| compound | space group | case | theory | remark | result | observed |
|---|---|---|---|---|---|---|
| CaPtSiGe2 | I4mm | - | r²SCAN | - | lattice constant a 4.378 Å; lattice constant c 9.914 Å; density 7.140 g/cm³; mean distance to the nearest neighbour 2.583 Å; shortest distance from Pt to its first shell of neighbours 2.326 Å; longest distance from Pt to its first shell of neighbours 2.507 Å | - |
| half-Heusler TiPtGe | F-43m | -1% uniaxial strain along [111] | r²SCAN | - | lattice constant a 5.941 Å; density 9.997 g/cm³; mean distance to the nearest neighbour 2.561 Å; shortest distance from Ge to its first shell of neighbours 2.562 Å; longest distance from Ge to its first shell of neighbours 2.576 Å; mean transverse strain 0.278 % | unstrained TiPtGe (F-43m): a = 5.935 Å (powder, diffraction) |
| ordered Sn0.3Ge0.6Si0.1 | R3m | - | r²SCAN | - | lattice constant a 4.192 Å; lattice constant c 51.40 Å; density 5.222 g/cm³; mean distance to the nearest neighbour 2.495 Å | - |
| BaO2 | Cmcm | -3.6% uniaxial strain along [010] | GGA-PBEsol | doubtful | lattice constant a 6.116 Å; lattice constant b 7.442 Å; mean transverse strain 0.980 % | - |
| ScZnSn | Cmcm | - | GGA-PBEsol | - | lattice constant a 4.549 Å; lattice constant b 7.875 Å; lattice constant c 6.456 Å; density 6.579 g/cm³; mean distance to the nearest neighbour 2.777 Å; mean distance from Zn to its 3 nearest neighbours 2.626 Å | - |
| RbCdIrBr4Cl2 | C2 | +3.6% biaxial strain in the (100) plane | r²SCAN | - | lattice constant a 6.469 Å; lattice constant b 12.28 Å; lattice constant c 7.799 Å; density 4.244 g/cm³; mean distance to the nearest neighbour 2.561 Å; shortest distance from Rb to its first shell of neighbours 3.243 Å | - |
| Rh3Ag2Sb | P-3m1 | - | r²SCAN | - | lattice constant a 4.469 Å; lattice constant c 5.479 Å; density 11.32 g/cm³; mean distance to the nearest neighbour 2.694 Å; shortest distance from Ag to its first shell of neighbours 2.692 Å; longest distance from Ag to its first shell of neighbours 3.246 Å | - |
| ZnInAlS4 | I-4 | - | HSE | - | lattice constant a 5.557 Å; lattice constant c 10.42 Å; density 3.463 g/cm³; mean distance to the nearest neighbour 2.302 Å; mean distance from S to its 3 nearest neighbours 2.363 Å | - |